Benchmark for Na5H13C4P2O16 (C2/c)

Volume. Calculations give 9.76 Å³/atom with r2SCAN+rVV10 and 9.97 Å³/atom with r2SCAN meta-GGA. Measurements give 10.11 Å³/atom (diffraction).